First-principles data

Crystal  Symmetry  Case  Functional  Volume [Å³/atom]  experimental value
orthorhombic indium(II) sulfide  #58  -  DFT-PBEsol  23.1  volume 23.29 Å³/atom (diffraction)
NiAgPd<sub>2</sub>In<sub>2</sub>  #156  -  HSEsol  15.7  -
TiSeO  #144  -  DFT (r2SCAN)  24.1  -
TaSi  #65  -  DFT-PBEsol  15.4  -
C<sub>10</sub>H<sub>8</sub>N<sub>2</sub>Se<sub>2</sub>  #14  -  rVV10  11.1  -
SrAg<sub>4</sub>  #139  +1.6% equibiaxial strain in (100)  PET-MAD-S 1.6 (machine-learned potential)  23.1  -
AlNi<sub>2</sub>Cu<sub>5</sub>  #12  at 15 GPa  EAM (force field)  10.9  -
Ge<sub>3</sub>SnSeTe<sub>3</sub>  #160  -  DFT (LDA)  26.1  -
PtCo3Al4  P4/mmm  -  DFT (r2SCAN)  12.0  -
CaYB<sub>2</sub>S<sub>6</sub>  #148  at 1 GPa  DFT-PBEsol  21.8  -
Fr<sub>2</sub>HfH<sub>6</sub>  #164  -  hybrid DFT (HSE06)  21.3  -
Au<sub>2</sub>CuSn  #225  -  DFT (LDA)  16.9  -
ZnPtF6  R-3  -  DFT (r2SCAN)  12.3  volume 12.37 Å³/atom (diffraction)
ditantalum pentoxide  #55  -2% uniaxial deformation along [100]  DFT (r2SCAN)  17.2  unstrained Ta2O5 (Pmmm): volume 12.73 Å³/atom (diffraction)
Sr<sub>2</sub>Ti<sub>3</sub>O<sub>8</sub>  #12  -  TPSS  13.5  -
Cs6OTe2  P-3m1  at 0.5 GPa  PET-OMAD-S (machine-learned potential)  39.1  -
Zr<sub>2</sub>Ti<sub>2</sub>IrCu  #123  -  hybrid DFT (HSE06)  17.3  -
Ca<sub>2</sub>ZnGe  #225  -  DFT-PBEsol  23.1  -
Nb<sub>3</sub>As<sub>2</sub>  #83  -  DFT-PBEsol  16.8  -
Li2GaMnSe4  P2/m  no spin  DFT-PBEsol  17.9  -
moganite (silicon(IV) oxide)  -  +1.6% equibiaxial strain in (010)  DFT-PBEsol  13.5  unstrained SiO2 (C2/c): volume 12.67 Å³/atom (298 K, diffraction)
NaCuI<sub>6</sub>  #2  -  DFT (r2SCAN)  42.8  -
Mg<sub>3</sub>YTe<sub>4</sub>  #65  +3% equibiaxial strain in (001)  DFT (LDA)  27.2  -
Ta<sub>2</sub>Sn<sub>3</sub>S<sub>2</sub>Se<sub>8</sub>  #156  -  r2SCAN+rVV10  24.1  -